Simulation summary

Formula & Space group & System & Method & Result & experiment \\
\hline
rutile titanium dioxide & P4_2/mnm & +1% [100] uniaxial strain & PBEsol & cell volume per atom 10.4 Å³/atom & unstrained TiO2 (P42/mnm): volume = 10.41 Å³/atom (diffraction) \\
Sr2TiNbO6 & P4/mmm & under biaxial strain of +1.5% in the (001) plane & MACE-MPA-0 (machine-learned potential) & strain energy 6.025 meV atom⁻¹; mean in-plane stress σ_∥ (positive = tensile) 4.808 GPa & - \\